Simulation summary

When the (001) facet of zinc aluminum chromium telluride Zn2Al4Cr3Te12 (C2/m) is calculated with r2SCAN+rVV10, the surface energy per unit area is 0.1 J/m^2. When rhombohedral NbNaO3(01-12) surface (R3c) is calculated with DFT-PBEsol, the surface energy per unit area is 0.8 J/m^2. We ran DFT-HSE06 on W4InMg2CuO16 (P2/c) and found that its atomic volume is 11 Å³ per atom. When the iron titanium tin oxide FeTi4Sn3O16 (C2/m) is calculated with r2SCAN+U, the calculated density is 5.37 g cm⁻³ and the ΔE vs. competing phases is 51 meV/atom. We ran DFT-r2SCAN on Ag2TiAl intermetallic (P2/m) and found that its formation enthalpy is -0.2 eV/atom. We ran DFT-r2SCAN on V2Ba4O8Te (C2/m) and found that its formation enthalpy is -2.9 eV/atom. When hydrogen in an interstitial position (H(i)) in PtZnSn intermetallic (F-43m) is calculated with DFT-r2SCAN, the interstitial hydrogen binding energy is -0.62 eV, the lattice volume expansion due to a single hydrogen interstitial is 4.5 Å³ and the total magnetic moment of the cell with one extra H atom relative to the pristine cell is 0.00 μB. When Sc3K3PoSe5 (P-62m) is calculated with DFT-r2SCAN, the calculated density is 4.33 g cm⁻³, the ΔE vs. competing phases is 18 meV/atom and the energy of cohesion is 4.21 eV/atom. As measured, MgGeO3 (Pbca) has an optical gap of 5.68 eV (polycrystal, 295 K, diffuse reflectance). We ran DD-r2SCANH with spin-orbit coupling on ilmenite-type MgGeO3 (R-3) and found that its calculated band gap is 7.7 eV. Measurements on BaO2 (tetragonal, I4/mmm) find a density of 5.43 g/cm³. When the barium oxide BaO2 (Pa-3) is calculated with r2SCAN+rVV10, the calculated density is 5.00 g cm⁻³, the ΔE vs. competing phases is 213 meV/atom and the energy of cohesion is 4.60 eV/atom. Experimentally, Fe2W3O12 (tetragonal) has a density of 7150 kg/m³. When the iron tungsten oxide Fe2W3O12 (R-3) is calculated with r2SCAN+U, the calculated density is 4.80 g cm⁻³ and the ΔE vs. competing phases is 44 meV/atom. When the (131) facet of yttrium gallium hafnium nitride Y2GaHf3N3 (Cmcm) is calculated with DFT-r2SCAN, the surface energy per unit area is 1.8 J/m^2. We ran r2SCAN+rVV10 on the (20-1) surface of SnCl4 (P21/c) and found that its surface energy per unit area is 0.1 J/m^2. We ran DFT-r2SCAN on Y5Pt2In4 intermetallic (Pbam) and found that its atomic volume is 24 Å³ per atom. When the mercury tin selenide HgSn7Se14 (R-3) is calculated with r2SCAN+rVV10, the atomic volume is 27 Å³ per atom. When TlBO3 (R-3c) is calculated with r2SCAN+rVV10, the modulus of rigidity (G) is 46 GPa and the E is 126 GPa. We ran DFT-r2SCAN on Th2Ge3Te (Ama2) and found that its ΔE vs. competing phases is 9 meV/atom and its electronic density of states at the Fermi level N(E_F) is 0.16 per eV per atom. When the calcium zinc fluoride CaZnF4 (I4_1/a) is calculated with DFT-r2SCAN, the modulus of rigidity (G) is 18 GPa and the E is 50 GPa. When Sc6Pb2N3S2 (P-3m1) is calculated with DFT-r2SCAN, the magnetic moment is 0.1 μB/atom. When the mercury palladium fluoride HgPdF6 (R-3) is calculated with r2SCAN+rVV10, the atomic volume is 13 Å³ per atom. In experiments on Ge (Fd-3m), the volume is 22.63 Å³/atom (298 K, diffraction). We ran a learned potential, on a structure that the potential relaxed and DFT didn't on Ge (Cmmm) and found that its equilibrium volume V_0 from ML force field relaxation only (no DFT relaxation) is 22.76 Å³ per atom, its formation energy from a machine-learning potential on its own relaxed structure without DFT relaxation is 0.093 eV/atom and its machine-learned force field energy above the hull of competing phases (MLFF-optimised geometry, not optimised by DFT) is 93 meV/atom. We ran DFT-r2SCAN on Ta2Hf6BaSb4S24 (C2/m) and found that its atomic volume is 29 Å³ per atom. We ran DFT-r2SCAN on KCu3WS4 (P21) and found that its atomic volume is 23 Å³ per atom. When the barium gold silicide BaAuSi (P2_13) is calculated with DFT-r2SCAN, the calculated density is 7.57 g cm⁻³, the ΔE vs. competing phases is 13 meV/atom, the energy of cohesion is 4.07 eV/atom and the electronic density of states at the Fermi level N(E_F) is 0.34 per eV per atom.